First-principles data

## BeRh (space group Pm-3m)
PBEsol results
lattice parameter a: 2.754 Å
density ρ: 8.902 g/cm³
mean NN distance: 2.385 Å
mean bond length at the Be site for 8-fold coordination: 2.385 Å
experiment: a = 2.739 Å (CsCl type, X-ray diffraction), density = 9.036 g/cm³ (X-ray density)

## galena (lead monosulfide)
PBEsol results
lattice parameter a: 5.908 Å
density ρ: 7.707 g/cm³
mean NN distance: 2.954 Å
mean bond length at the S site for 6-fold coordination: 2.954 Å
experiment: a = 5.936 Å (galena), density = 7.5 g/cm³ (cubic)

## brucite (MgH2O2), -1% [11-20] uniaxial strain
PBE+D3(BJ) results
lattice parameter a: 3.151 Å
c lattice constant: 4.591 Å
density ρ: 2.469 g/cm³
mean NN distance: 1.190 Å
smallest first-neighbour distance of oxygen: 0.965 Å
distance from O to its farthest first-shell neighbor: 0.965 Å
experiment: unstrained MgH2O2 (brucite, P-3m1): a = 3.147, c = 4.769 Å, density = 2.4 g/cm³ (synthetic)

## Mg3Sb2 (space group P-3m1), -2% uniaxial strain along [11-20]
r²SCAN results
lattice parameter a: 4.585 Å
c lattice constant: 7.260 Å
density ρ: 4.041 g/cm³
mean NN distance: 2.861 Å
smallest first-neighbour distance of antimony: 2.810 Å
distance from Sb to its farthest first-shell neighbor: 3.190 Å
experiment: Mg3Sb2 (trigonal A-type rare earth oxide structure, P-3m1): a = 4.56, c = 7.229 Å (powder XRD); unstrained Mg3Sb2 (P-3m1): density = 4.088 g/cm³ (298 K)

## ZnO (space group F-43m)
PBEsol results
lattice parameter a: 4.559 Å
density ρ: 5.704 g/cm³
mean NN distance: 1.974 Å
mean bond length at the O site for 4-fold coordination: 1.974 Å
experiment: a = 4.47 Å (zinc-blende); ZnO (zincite, P63mc): density = 5.6 g/cm³

## NaYS2 (space group R-3m)
PBEsol results
lattice parameter a: 3.935 Å
c lattice constant: 19.76 Å
density ρ: 3.308 g/cm³
mean NN distance: 2.766 Å
experiment: a = 3.96, c = 19.867 Å (302 K, diffraction)

## hcp zinc metal (space group No. 194)
PBEsol results
lattice parameter a: 2.634 Å
c lattice constant: 4.668 Å
density ρ: 7.742 g/cm³
mean NN distance: 2.634 Å
smallest first-neighbour distance of zinc: 2.634 Å
distance from Zn to its farthest first-shell neighbor: 2.786 Å
experiment: a = 2.66, c = 4.937 Å (hcp), density = 7.14 g/cm³ (hexagonal close-packed)

## titanium(III) nitride
PBEsol results
lattice parameter a: 4.207 Å
density ρ: 5.521 g/cm³
mean NN distance: 2.103 Å
mean bond length at the Ti site for 6-fold coordination: 2.103 Å
experiment: a = 4.24 Å (fcc, bulk), density = 5.43 g/cm³ (theoretical (fully dense) value)